Simulation summary

Calculations on Y2Ag2In3 [C2/m, No. 12] with DFT (r2SCAN) yield a density of states within about 0.2 eV of the Fermi energy of 0.407 states/eV per atom.

With N12, we obtain for MnHfF6 [Fm-3m] (spins up-up-down-down) a magnetic moment of 0.00 μB/atom.

With SCAN, we obtain for Na2Pt4SeS5 [Cm] a theoretical direct gap Eg,dir of 1.361 eV.

With DFT (r2SCAN), we obtain for NbP2 [C2/m] (-1% biaxial strain in the (010) plane) a strain energy Es of 4.125 meV per atom and an average in-plane stress (tensile positive) of -4.164 GPa.

Calculations on Cs2GaH4F [P4/mmm] (on the lattice of Cs2AlH4F) with hybrid DFT (HSE06) yield an energy at which optical absorption first reaches 10 per micrometre of 4.620 eV, a reflectivity at 589 nm of 7.017 %, a RI at 589 nm of 1.721, an extinction coefficient κ (λ = 589 nm) of 0.000, a RI at 193 nm of 1.809 and an extinction coefficient κ (λ = 193 nm) of 0.503.

Calculations on GaAlO3 [Pnma, No. 62] with SCAN yield a theoretical energy band gap of 3.46 eV. When GaAlO3 (alloy, R-3c) is measured, the band gap is 6.45 eV (film, XPS energy-loss onset).

With DFT (PBEsol), we obtain for BiSbTe2Se2 [Cm, No. 8] an effective mass of electrons of 0.20 m0.

With DFT (r2SCAN), we obtain for TlHF2 [R-3m, No. 166] (remark: doubtful) an orientationally averaged effective hole mass (harmonic average) of 3.182 m0.

With hybrid DFT (HSE06), we obtain for Fe6CSi2 [P-62m, No. 189] (moments aligned ferromagnetically) a magnetic moment of 1.63 μB/atom.

With DFT (PBEsol), we obtain for Zn6Hg2S6TeSe [Imm2] an effective mass of electrons of 0.09 m0.

With DFT (PBEsol), we obtain for PtAu4In [P-6m2, No. 187] a density of states within about 0.2 eV of the Fermi energy of 0.396 states/eV per atom.

Calculations on K4Ca4AsP3 [P-1, No. 2] with PET-OMat-S (machine-learned potential) yield a polycrystalline transverse sound velocity of 2.265 km/s and a ΘD (elastic) of 236.5 K.

With DFT (r2SCAN), we obtain for KMnVF6 [P312, No. 149] a theoretical energy band gap of 1.00 eV.

With DFT (PBEsol), we obtain for YNi2TaO6 [R3] a magnetic moment of 0.00 μB/atom.

With PET-MAD-S 1.6 (machine-learned potential), we obtain for SrMgPd2Hg [I-4m2, No. 119] an elastic stiffness constant C44 of 21.81 GPa, a ν_VRH of 0.371, a speed of sound (longitudinal, polycrystalline) of 3.437 km/s, a polycrystalline transverse sound velocity of 1.558 km/s and a ΘD (elastic) of 186.4 K.

Calculations on C6H20Cl2N2O10 [C2/c, No. 15] (6 GPa) with HSE06+D3(BJ) yield a theoretical energy band gap of 8.16 eV.